Calculations on Cd$_{2}$SSe (P3m1, trigonal) (P3m1 configuration, 38% heteroatomic pairs) with vdW-DF-C09 (remark: doubtful: it includes the strain energy of another functional's geometry) yield a total energy minus that of the P3m1 configuration in which 25% of pairs are unlike of 0.146 meV atom⁻¹.
Calculations on beta-CsPbI$_{3}$ with PET-MAD-S 1.6+D3(BJ) (machine-learned potential) yield a volume of 48.0 Å³/atom. As measured, CsPbI3 (Pnma) has a volume of 44.39 Å³/atom (293 K, diffraction).
Calculations on AgBi$_{2}$ (P6/mmm, hexagonal) with PBE yield a density of states within about 0.2 eV of the Fermi energy of 0.454 states/eV per atom and an average Fermi velocity of 9.032 10⁵ m/s.
Calculations on ZnCo2Ge (Fm-3m) with SCAN (remark: doubtful) yield a spin polarization ratio near the Fermi energy of 19.10 %.